First-principles data

PET-OMat-S (machine-learned potential) run on FeMn₂Ti₃ in No. 123, -1.5% biaxial strain parallel to (001) finished: average volume per atom = 12.9 Å^3/atom
PET-MAD-S 1.6 (machine-learned potential) run on stannite-type CdCu₂SiTe₄, [100] axis strained uniaxially by -1% finished: average volume per atom = 28.0 Å^3/atom
HSE06 hybrid DFT run on Mn₃Nb₂Sc in No. 123, 4 GPa (remark: doubtful: the cells may be in different spin or electronic states, so their differences needn't come from the stated change) finished: average volume per atom = 17.6 Å^3/atom
DFT (PBEsol) run on In₂CaBaN₂ in No. 74 finished: average volume per atom = 20.6 Å^3/atom
r2SCAN meta-GGA run on Sr₆AsP₃ in No. 8 (remark: doubtful: it relaxed to a cell whose proportions differ from the given one's by over 8%) finished: average volume per atom = 32.1 Å^3/atom
r2SCAN meta-GGA run on ZnPb₃SeTe₃ in No. 38 finished: average volume per atom = 33.1 Å^3/atom
HSE06 hybrid DFT run on Pt2Cu in I4/mmm finished: average volume per atom = 14.1 Å^3/atom
HSE06 hybrid DFT run on Pd₃Si₂ in No. 166, +1.2% biaxial strain parallel to (0001) finished: average volume per atom = 14.6 Å^3/atom
DFT (PBEsol) run on KRb₃Fr₂H₆ in No. 8 finished: average volume per atom = 27.3 Å^3/atom
DFT (PBEsol) run on GaAlF₆ in No. 148 finished: average volume per atom = 11.4 Å^3/atom
PET-OMat-S+D3(BJ) (machine-learned potential) run on Zn3HgSe4 in Cm finished: average volume per atom = 24.3 Å^3/atom
optPBE-vdW run on thionyl fluoride in No. 1 finished: average volume per atom = 16.9 Å^3/atom
r²SCAN+rVV10 run on PtInF6 in C2/m finished: average volume per atom = 13.8 Å^3/atom
vdW-DF-cx run on magnesium sulfide in No. 160 finished: average volume per atom = 23.4 Å^3/atom [observed: MgS (Fm-3m): volume 17.61 Å³/atom (diffraction)]
DFT (PBEsol) run on Pb₂PtCaO₆ in No. 65, [100] axis strained uniaxially by +3% finished: average volume per atom = 14.3 Å^3/atom
HSE06 hybrid DFT run on IrNaTe₂ in No. 194, -0.75% biaxial strain parallel to (0001) finished: average volume per atom = 25.8 Å^3/atom